Computed values

formula; space group; case; functional; remark; volume [Å³ per atom]; measured
trigonal Pd3Pt2Si4; P3m1, no. 156; external pressure of 2.5 GPa; PBEsol+SOC; -; 16; -
triclinic BaSi7P10; P1, no. 1; -; PBEsol; -; 20; -
orthorhombic AgCo4WNb2; Pmmm, no. 47; +3% axial strain in the [100] direction; r2SCAN; -; 13; -
tetragonal AuNb8; I4/mmm, no. 139; +1% isotropic strain within the (001) plane; PET-OMAD-S (machine-learned potential); -; 18; -
Ga3Al3P4N2; P3m1; -; r2SCAN; -; 17; -
monoclinic Sn2MgO3; C2/m, no. 12; -3% isotropic strain within the (001) plane; rev-vdW-DF2; -; 16; -
Sr2CuO2I; R-3m; -0.8% biaxial strain in the (0001) plane; WC; -; 23; -
tetragonal In4Cu; I4_1/a, no. 88; -; PET-OMat-S (machine-learned potential); -; 24; -
tetragonal Ta4Zr4TeSe3; I4mm, no. 107; -; rVV10; -; 22; -
CsLaPbF6; P321; P3 order with 40% unlike pairs; PET-MAD-S 1.6 (machine-learned potential); -; 17; -
orthorhombic silver antimony disulfide (AgSbS2); Pnma, no. 62; +1% isotropic strain within the (010) plane; HSE06; -; 24; unstrained AgSbS2 (C2/c): volume = 23.17 Å³/atom (diffraction)
tetragonal Co2PdFe2Mn; P4mm, no. 99; -; MACE-MPA-0 (machine-learned potential); -; 13; -
trigonal B6PBi3Sb2; P3m1, no. 156; -; PBEsol; -; 18; -
tetragonal AgPt6Sc; P4/mmm, no. 123; +0.8% isotropic strain within the (001) plane; MACE-MPA-0 (machine-learned potential); -; 16; -
HgPbSSe; P2/m; at 1.5 GPa; PBEsol; -; 24; -
tetragonal Au2Mg2Ba; I4/mmm, no. 139; +0.75% axial strain in the [001] direction; LDA; -; 24; -
ZrV2C; Cmcm; -; MACE-MPA-0 (machine-learned potential); -; 13; -
tetragonal AuMgSrSi2; I-4m2, no. 119; -; r²SCAN-L; -; 21; -
beta-chromium heminitride; -; -; r2SCAN; -; 10; volume = 9.97 Å³/atom (diffraction)
rhombohedral Zr7HfC4O; R3m, no. 160; -; PBEsol; -; 15; -
rhombohedral URbF6; R-3, no. 148; -; r2SCAN; -; 17; -
tetragonal Pt9CrTi2; P4/mmm, no. 123; -1% isotropic strain within the (110) plane; MACE-MPA-0 (machine-learned potential); -; 15; -
orthorhombic lanthanum yttriate (LaYO3); Imma, no. 74; +2% isotropic strain within the (100) plane; HSE06; -; 16; -
cubic Fe2CuSi; Fm-3m, no. 225; -; BEEF-vdW; -; 11; -
CuGa2Te4; I-42m; started as I-42m; LDA; -; 27; -
monoclinic InAu; P2_1/m, no. 11; -; PBEsol; -; 20; -
cubic Pd3V; Pm-3m, no. 221; +3% axial strain in the [001] direction; PET-OMat-S (machine-learned potential); -; 15; unstrained Pd3V (I4/mmm): volume = 14.34 Å³/atom (diffraction)
orthorhombic CoIr2V; Pmmn, no. 59; -; PBEsol; -; 13; -
tetragonal elemental selenium (Se); P4_2/mnm, no. 136; -; vdW-DF-cx; doubtful: the k-mesh, or the interpolation on it, may be too coarse; 26; Se (P21/c): volume = 29.81 Å³/atom (299 K, diffraction)
rhombohedral BiSr2I; R-3m, no. 166; -; PET-OMat-S (machine-learned potential); -; 42; -
trigonal ZnLiCsF6; P-31c, no. 163; -; PBEsol; -; 16; -
monoclinic C5H4N2Se2; P2_1/m, no. 11; -; optPBE-vdW; -; 12; -